| compound | symmetry | case | functional | volume per atom [A^3/atom] | measured |
|---|---|---|---|---|---|
| ordered Ga0.75Al0.25Sb0.25As0.75 | P3m1 | - | r²SCAN+rVV10 | 24.0 | - |
| In2Se3 | C2/m | nonmagnetic calculation | r²SCAN+rVV10 | 27.1 | In2Se3 (R-3m): volume = 27.85 Å³/atom (diffraction) |
| NiZnSi | P4/nmm | - | r2SCAN | 13.2 | - |
| Ru8Al3Ge4Si3 | P4/nmm | - | r2SCAN | 13.7 | - |
| monoclinic GaAlO3 | C2/m | - | HSE06 | 9.8 | - |
| NaCu2SbS4 | I-4 | - | HSE06+D3 | 20.9 | - |
| BaSr2Cu2Cd2P4 | P-3 | - | HSE06 | 23.1 | - |
| W2Te3Se | Pmn21 | - | r²SCAN+rVV10 | 25.2 | - |
| Ga2Ge2O7 | C2/m | - | PBEsol | 11.4 | - |
| TlCoFe2Te3 | P21/m | - | r2SCAN | 23.6 | - |
| InGaTeO6 | P321 | - | HSEsol | 10.9 | - |
| CrRe2N2 | Pbcm | - | r2SCAN | 10.5 | - |
| Na2Ti4Nb4VN11 | R-3m | - | LDA | 10.0 | - |
| AgIn(CO3)2 | P63/m | - | r²SCAN+rVV10 | 11.7 | - |
| YPt2Ga | P6_3/mmc | - | r2SCAN | 18.6 | - |
| Ti3GeO8 | P-4m2 | - | r2SCAN | 11.2 | - |
| Na3LuY2(P2S6)3 | P-1 | - | r²SCAN+rVV10 | 21.9 | - |
| ordered Rb0.5Na0.375Li0.125CaI3 | Cm | - | r²SCAN+rVV10 | 42.7 | - |
| K3Cu3As2S6 | R32 | - | HSE06 | 34.4 | - |
| Ta7W | Pm-3 | - | r²SCAN+rVV10 | 18.0 | - |
| GeTa2O6 | P-1 | - | r2SCAN | 12.6 | - |
| Sr15Co2Sc2Ti6O35 | P1 | - | r2SCAN | 12.9 | - |
| (CPSF6)(C2PF6)(C2SF6)14 | P1 | - | r²SCAN+rVV10 | 13.0 | - |
| Cs5B2C4 | C222_1 | - | r²SCAN+rVV10 | 46.1 | - |